Q: What does PBEsol give for Ga4P2AsSb (I-4)?
A: The unit cell dimension a is 5.663 Å, the length of lattice vector c is 11.27 Å, the mass per unit volume is 4.938 g/cc, the mean nearest-neighbour distance is 2.406 Å and the mean interatomic distance between gallium and its 4 nearest neighbouring atoms is 2.452 Å.

Q: What does PBEsol give for InGa₃As₄ (Pmm2)?
A: The unit cell dimension a is 4.076 Å, the b lattice parameter is 8.169 Å, the length of lattice vector c is 5.759 Å, the mass per unit volume is 5.400 g/cc, the mean nearest-neighbour distance is 2.473 Å and the mean interatomic distance between arsenic and its 4 nearest neighbouring atoms is 2.499 Å.

As measured, TiO2 (P42/mnm) has a = 4.59 Å (tP6) and a density of 4.23 g/cm³ (rutile, natural mineral).
Task: estimate the PBEsol result for rutile titanium(IV) oxide (P4₂/mnm).
Answer: unit cell dimension a 4.594 Å, length of lattice vector c 2.943 Å, mass per unit volume 4.271 g/cc, mean nearest-neighbour distance 1.944 Å and mean interatomic distance between titanium and its 6 nearest neighbouring atoms 1.955 Å

Q: What does PBE+D3(BJ) give for a sheet of TiS2 (two layers, parallel, S over Ti)?
A: The unit cell dimension a is 3.362 Å, the mean nearest-neighbour distance is 2.412 Å, the vertical distance between the top and bottom atoms is 8.685 Å and the centre-to-centre interlayer spacing is 5.816 Å.

Q: What does PBE give for AlBNP (P3m1)?
A: The unit cell dimension a is 3.175 Å, the length of lattice vector c is 5.333 Å, the mass per unit volume is 2.953 g/cc, the mean nearest-neighbour distance is 1.777 Å and the mean interatomic distance between phosphorus and its 3 nearest neighbouring atoms is 1.983 Å.

Q: What does rev-vdW-DF2 give for a sheet of FeBr2 (two layers, parallel, Br over Br)?
A: The unit cell dimension a is 3.667 Å, the mean nearest-neighbour distance is 2.601 Å, the vertical distance between the top and bottom atoms is 9.799 Å and the centre-to-centre interlayer spacing is 6.774 Å.

Q: What does PBE+D3(BJ) give for a nanosheet of InGaSSe (bilayer, 180° twist, Se above a hollow site)?
A: The unit cell dimension a is 3.803 Å, the mean nearest-neighbour distance is 2.513 Å, the vertical distance between the top and bottom atoms is 13.05 Å and the centre-to-centre interlayer spacing is 8.010 Å.

Q: What does PBE+D3(BJ) give for a nanosheet of zirconium(IV) telluride (ZrTe₂)?
A: The unit cell dimension a is 3.890 Å, the mean nearest-neighbour distance is 2.898 Å and the vertical distance between the top and bottom atoms is 3.662 Å.

Measurements on TiH2 (I4/mmm) find a = 3.2, c = 4.27 Å (80 K) and a density of 3.9 g/cm³ (tetragonal).
Q: What does PBEsol give for epsilon-titanium(II) hydride (I4/mmm)?
A: The unit cell dimension a is 3.177 Å, the length of lattice vector c is 4.135 Å, the mass per unit volume is 3.968 g/cc, the mean nearest-neighbour distance is 1.895 Å and the mean interatomic distance between titanium and its 8 nearest neighbouring atoms is 1.895 Å.

Task: estimate the PBE+D3(BJ) result for a nanosheet of gallium monoselenide (GaSe) (bilayer, 180° twist, Se above a hollow site).
Answer: unit cell dimension a 3.773 Å, mean nearest-neighbour distance 2.461 Å, vertical distance between the top and bottom atoms 12.71 Å and centre-to-centre interlayer spacing 7.904 Å

Q: What does PBEsol give for GeSiO₄ (P2₁)?
A: The unit cell dimension a is 4.975 Å, the b lattice parameter is 5.014 Å, the length of lattice vector c is 7.020 Å, the mass per unit volume is 3.123 g/cc, the β (conventional cell) is 90.22 ° and the mean interatomic distance between silicon and its 4 nearest neighbouring atoms is 1.635 Å.

Q: What does PBE+D3(BJ) give for a nanosheet of vanadium(IV) telluride (VTe₂) (bilayer, one layer rotated by 180°, Te directly above Te)?
A: The unit cell dimension a is 3.509 Å, the mean nearest-neighbour distance is 2.678 Å, the vertical distance between the top and bottom atoms is 10.89 Å and the centre-to-centre interlayer spacing is 7.375 Å.

Q: What does PBE+D3(BJ) give for a nanosheet of SbGaSe₂S (bilayer, one layer rotated by 180°, Se directly above S)?
A: The unit cell dimension a is 3.819 Å, the mean nearest-neighbour distance is 2.625 Å, the vertical distance between the top and bottom atoms is 16.20 Å and the centre-to-centre interlayer spacing is 9.864 Å.

Q: What does PBE+D3(BJ) give for a nanosheet of indium(II) selenide (InSe) (bilayer, one layer rotated by 180°, Se directly above Se)?
A: The unit cell dimension a is 4.023 Å, the mean nearest-neighbour distance is 2.661 Å, the vertical distance between the top and bottom atoms is 14.48 Å and the centre-to-centre interlayer spacing is 9.089 Å.

Task: estimate the PBE+D3(BJ) result for a sheet of NbSe2 (two layers, turned 180°, Se over a hollow).
Answer: unit cell dimension a 3.422 Å, mean nearest-neighbour distance 2.592 Å, vertical distance between the top and bottom atoms 9.495 Å and centre-to-centre interlayer spacing 6.119 Å

Q: What does PBE+D3(BJ) give for a nanosheet of PtSSe (2L, parallel orientation, Se eclipsing Se)?
A: The unit cell dimension a is 3.644 Å, the mean nearest-neighbour distance is 2.445 Å, the vertical distance between the top and bottom atoms is 7.421 Å and the centre-to-centre interlayer spacing is 4.875 Å.